Calculated properties

At the r2SCAN meta-GGA level, hexagonal Y₃Mg₃CuAuZn (P6̄) shows an elastic shear modulus of 29.0 GPa, a Young modulus of 75.9 GPa, a Poisson's ratio of 0.31, a crystallographic density Dx of 5.52 g/cc, a bulk modulus (K) of 65.7 GPa and a Ranganathan–Ostoja-Starzewski anisotropy index of 1.2.

At the r2SCAN meta-GGA level, TbCo4B4 (P42/nmc) shows an elastic shear modulus of 117 GPa, a Young modulus of 301 GPa, a Poisson's ratio of 0.29, a crystallographic density Dx of 8.40 g/cc, a bulk modulus (K) of 236 GPa and a Ranganathan–Ostoja-Starzewski anisotropy index of 0.67.

At the r2SCAN meta-GGA level, tetragonal La₅In₃O (I4/mcm) shows an elastic shear modulus of 26.4 GPa, a Young modulus of 66.5 GPa, a Poisson's ratio of 0.26, a crystallographic density Dx of 6.31 g/cc, a bulk modulus (K) of 46.4 GPa and a Ranganathan–Ostoja-Starzewski anisotropy index of 0.65.

According to r2SCAN meta-GGA, hexagonal Y₃NiAlS₇ (P6₃) has an elastic shear modulus of 38.4 GPa, a Young modulus of 96.8 GPa, a Poisson's ratio of 0.26, a crystallographic density Dx of 3.92 g/cc, a bulk modulus (K) of 67.5 GPa and a Ranganathan–Ostoja-Starzewski anisotropy index of 0.05.

In the lab, CuCr2Se4 (Fd-3m) shows a density of 5.818 g/cm³ (spinel, ceramic, X-ray density) and a bulk modulus of 82 GPa (powder, 300 K, diamond-cell X-ray diffraction in helium). At the r2SCAN meta-GGA level, spinel CuCr₂Se₄ shows an elastic shear modulus of 31.1 GPa, a Young modulus of 82.7 GPa, a Poisson's ratio of 0.33, a crystallographic density Dx of 5.75 g/cc, a bulk modulus (K) of 80.2 GPa and a Ranganathan–Ostoja-Starzewski anisotropy index of 0.02.

According to r2SCAN meta-GGA, tetragonal Sr₂MgPd₃Sb₄ (P4̄m2) has an elastic shear modulus of 21.7 GPa, a Young modulus of 59.2 GPa, a Poisson's ratio of 0.36, a crystallographic density Dx of 6.88 g/cc, a bulk modulus (K) of 71.0 GPa and a Ranganathan–Ostoja-Starzewski anisotropy index of 0.12.

According to r2SCAN meta-GGA, Mn3Ru4Al (Pmmm) has an elastic shear modulus of 112 GPa, a Young modulus of 286 GPa, a Poisson's ratio of 0.27, a crystallographic density Dx of 9.28 g/cc, a bulk modulus (K) of 211 GPa and a Ranganathan–Ostoja-Starzewski anisotropy index of 1.0.

According to r2SCAN meta-GGA, orthorhombic OsOF₃ (P2₁2₁2₁) has an elastic shear modulus of 39.9 GPa, a Young modulus of 93.4 GPa, a Poisson's ratio of 0.17, a crystallographic density Dx of 7.20 g/cc, a bulk modulus (K) of 43.8 GPa and a Ranganathan–Ostoja-Starzewski anisotropy index of 0.61.